First-principles data

Calculations on Mn4Al2B4O12Te [I-42m] (transition: Néel) with HSE06 fit to orders yield a T_N^MF (HSE06, energy mapping) of 40 K, a Weiss temperature θ from exchange constants fitted to HSE06 spin-configuration energies of -94 K, a spin-wave bandwidth (HSE06, total-energy mapping) of 5 meV and a magnon velocity from HSE06 energy mapping of 2.0 km/s.
With HSE06 fit to orders, we obtain for Cr₂CsO₆Os [P6₃22] (transition: Néel) a T_N^MF (HSE06, energy mapping) of 156 K, a Weiss temperature θ from exchange constants fitted to HSE06 spin-configuration energies of -173 K and a spin-wave bandwidth (HSE06, total-energy mapping) of 34 meV.
Calculations on cubic CoO [Fm3̄m] (transition: Néel) with HSE06 fit to orders yield a T_N^MF (HSE06, energy mapping) of 342 K, a Weiss temperature θ from exchange constants fitted to HSE06 spin-configuration energies of -171 K, a spin-wave bandwidth (HSE06, total-energy mapping) of 67 meV and a magnon velocity from HSE06 energy mapping of 19.0 km/s. In experiments on it, the Curie-Weiss temperature is -330 K (MgO type).
Calculations on Cu₂La₂O₅ [Pbam] (transition: Néel) with HSE06 fit to orders yield a T_N^MF (HSE06, energy mapping) of 523 K, a Weiss temperature θ from exchange constants fitted to HSE06 spin-configuration energies of -483 K, a spin-wave bandwidth (HSE06, total-energy mapping) of 280 meV and a magnon velocity from HSE06 energy mapping of 134.5 km/s.
With HSE06 fit to orders, we obtain for Cs₂FeNiO₄ [P1̄] (transition: Néel) a T_N^MF (HSE06, energy mapping) of 1355 K, a Weiss temperature θ from exchange constants fitted to HSE06 spin-configuration energies of -1338 K, a spin-wave bandwidth (HSE06, total-energy mapping) of 226 meV and a magnon velocity from HSE06 energy mapping of 52.8 km/s.
Calculations on rhombohedral BiFeO₃ [R3c] (transition: Néel) with HSE06 fit to orders yield a T_N^MF (HSE06, energy mapping) of 714 K, a Weiss temperature θ from exchange constants fitted to HSE06 spin-configuration energies of -807 K, a spin-wave bandwidth (HSE06, total-energy mapping) of 75 meV and a magnon velocity from HSE06 energy mapping of 26.5 km/s. In the lab, it shows a highest magnon energy of 72.5 meV (at 5 K, by inelastic neutron scattering, on co-aligned single crystals).
Calculations on Fe₂Li₂O₉Ru₂ [P3c1] (transition: Néel) with HSE06 fit to orders yield a T_N^MF (HSE06, energy mapping) of 789 K, a Weiss temperature θ from exchange constants fitted to HSE06 spin-configuration energies of -669 K, a spin-wave bandwidth (HSE06, total-energy mapping) of 197 meV and a magnon velocity from HSE06 energy mapping of 17.0 km/s.
With HSE06 fit to orders, we obtain for CrF₇O₂Tc₂ [C2/c] (transition: Néel) a T_N^MF (HSE06, energy mapping) of 1667 K, a Weiss temperature θ from exchange constants fitted to HSE06 spin-configuration energies of -1122 K and a spin-wave bandwidth (HSE06, total-energy mapping) of 288 meV.